Computed values

We ran AM05 on Nb2Ta3Mo4 (P-3m1) (on the lattice of Nb2W3Mo4) and found that its density of states N(E) averaged over approximately E_F ± 0.2 eV is 0.669 states/eV per atom.
We ran HSE12s+SOC on Hf2Ge (I4/mcm) and found that its calculated band gap E_g is 0.0 eV. In the lab, it shows a band gap of 0 eV (metallic, no gap).
We ran DFT (PBEsol) on Br6CsI (P-1, No. 2) (P1 before optimization) and found that its formation energy is -0.7 eV atom⁻¹.
When A15 IrV3 (+3% shear deformation between [110] and [001]) is calculated with DFT (r2SCAN), the calculated band gap E_g is 0.0 eV. In experiments on unstrained IrV3 (A15, Pm-3n), the band gap is 0 eV (a metal, no gap).
When HfS6Zr2 (P-31m, No. 162) is calculated with MACE-MPA-0+D3(BJ) (machine-learned potential), the formation energy is -1.7 eV atom⁻¹.
When ordered Si0.5Sn0.5 (P63mc, No. 186) (ε_biax = +3% in the (0001) plane) is calculated with DFT (LDA), the strain energy per atom is 20.41 meV atom⁻¹ and the average of the two in-plane principal stresses (tension taken as positive) is 3.894 GPa.
When O9Sr3Y4 (R3, No. 146) is calculated with optB88-vdW, the effective mass of electrons is 0.44 m_e.
When Co2Ta (Cmcm, No. 63) (using the TaRh2 cell parameters) is calculated with DFT (PBEsol), the net magnetic moment μ is 0.2 μB per atom.
We ran MACE-MPA-0 (machine-learned potential) on Al3Ba2Cd4Mg (P-4m2, No. 115) and found that its stiffness matrix element C44 is 26.27 GPa, its VRH Poisson's ratio is 0.258, its longitudinal acoustic velocity (polycrystalline average) is 3.397 km/s, its isotropic aggregate V_S is 1.941 km/s and its Debye temperature from elastic constants is 214.0 K.
When AsGa8N2P3Sb2 (C2, No. 5) is calculated with DFT (PBEsol), the mean atomic volume is 19 Å^3/atom.
When Ba2Bi2O5 (Ima2, No. 46) is calculated with DFT (r2SCAN), the onset of the high-absorption region (α ≥ 10/μm) is 3.057 eV, the R(589 nm) is 18.20 %, the refractive index n (λ = 589 nm) is 2.486, the optical constant k at λ = 589 nm is 0.079, the refractive index n (λ = 193 nm) is 1.903 and the optical constant k at λ = 193 nm is 1.096.
When Al3FeSc4 (P4/mmm, No. 123) (ε_biax = +2.4% in the (001) plane) is calculated with DFT (PBEsol), the density of states N(E) averaged over approximately E_F ± 0.2 eV is 0.412 states/eV per atom and the average of the two in-plane principal stresses (tension taken as positive) is 2.145 GPa.
When BaCaMnCoO5 (I4/mmm) (+2% uniaxial strain along [001]) is calculated with MACE-MPA-0 (machine-learned potential), the strain energy per atom is 1.965 meV atom⁻¹ and the uniaxial stress (+ tensile, − compressive) is 2.397 GPa.
When C8H18N2Te4 (C2/m) (-0.75% biaxial strain in the (100) plane) is calculated with HSE06+D3(BJ), the effective mass of electrons is 1.24 m_e.
When AgLaO2 (P63/mmc, No. 194) is calculated with DFT (r2SCAN), the mean atomic volume is 19 Å^3/atom.
When Ba2O6SeZn (R-3m, No. 166) is calculated with DFT (PBEsol), the mean atomic volume is 13 Å^3/atom.
We ran PET-OMAD-S (machine-learned potential) on La4N5Zr (I4/m, No. 87) and found that its formation energy is -1.3 eV atom⁻¹.
When D88 Ge3Mn5 (+2.4% (0001) biaxial strain, out-of-plane dimension fixed) is calculated with DFT (r2SCAN), the density of states N(E) averaged over approximately E_F ± 0.4 eV is 0.427 states/eV per atom, the spin polarisation near the Fermi level is -21.75 % and the maximum local spin moment is 3.458 μ_B. Experimentally, unstrained Ge3Mn5 (hexagonal D8_8 Mn5Si3-type, P63/mcm) has an ordered moment of 2.6 μB (for Mn, magnetometry).
When O4TaTi (I-4m2, No. 119) is calculated with TPSS, the density of states N(E) averaged over approximately E_F ± 0.2 eV is 0.637 states/eV per atom, the spin polarisation near the Fermi level is 88.45 % and the maximum local spin moment is 0.658 μ_B.
We ran PBE0-1/3 on AsAu2GaSe4 (I-4, No. 82) and found that its calculated band gap E_g is 2.0 eV.
We ran DFT (PBEsol) on TaNbAs2 (Cm) and found that its mean atomic volume is 17 Å^3/atom.
We ran hybrid DFT (HSE06) on Co2Fe4Pd (I4mm, No. 107) and found that its density of states N(E) averaged over approximately E_F ± 0.2 eV is 0.315 states/eV per atom, its spin polarisation near the Fermi level is -34.79 % and its maximum local spin moment is 3.343 μ_B.
We ran DFT (r2SCAN) on ordered In0.125Sc0.875N (R-3m, No. 166) and found that its calculated band gap E_g is 0.6 eV.
When Cd8SeTe7 (Pmm2) is calculated with DFT (r2SCAN), the formation energy is -0.6 eV atom⁻¹.
We ran HSE06+D3(BJ) on CCl3F3Ge (C2/m) (remark: doubtful: it includes the strain energy of another functional's geometry) and found that its formation energy is -1.4 eV atom⁻¹.
When CdHgSSe (P3m1, No. 156) (ε_biax = -2.4% in the (0001) plane) is calculated with Stillinger-Weber (force field), the mean atomic volume is 26 Å^3/atom.
When Ag2PdY3 (P4/mmm, No. 123) is calculated with DFT (PBEsol), the calculated band gap E_g is 0.0 eV.
We ran DFT (LDA) on W3Ag2Ni (P4/mmm) and found that its calculated band gap E_g is 0.0 eV.
We ran MACE-MPA-0 (machine-learned potential) on La2Mn2Al2C (C2/m) (remark: without LO-TO splitting) and found that its highest-frequency Γ mode without LO–TO splitting is 647 cm^-1.
When C7H4BrNS (P21) is calculated with MS1 (remark: doubtful: it includes the strain energy of another functional's geometry), the formation energy is 0.0 eV atom⁻¹.
When Bi2O2Se3Sr2 (C2/m, No. 12) (ε_biax = -3% in the (001) plane) is calculated with MACE-MPA-0 (machine-learned potential), the mean atomic volume is 25 Å^3/atom. In the lab, unstrained Bi2O2Se3Sr2 (P21/c) shows a volume of 24.33 Å³/atom (295 K, diffraction).
When calcium thiosilicate (P21/m, No. 11) (using the Sr2SiS4 cell parameters) is calculated with DFT (PBEsol) (remark: doubtful), the hole effective mass (harmonic mean over directions) is 0.805 m_e.